In experiments on USbSe (P4/nmm), the saturation moment per atom is 0.56 μB (5 K, spontaneous moment from easy-axis magnetisation). r²SCAN+rVV10 predicts that USbSe in P4/nmm has a net magnetization of 0.93 Bohr magnetons per atom.

r²SCAN+U predicts that ZnNiAl4O8 in R3m has a net magnetization of 0.00 Bohr magnetons per atom.

r²SCAN+rVV10 predicts that Ba3EuBr8 in I4/mmm has a net magnetization of 0.58 Bohr magnetons per atom.

r²SCAN+rVV10 predicts that Nb3WTe6Se2 in Imm2 has a net magnetization of 0.00 Bohr magnetons per atom.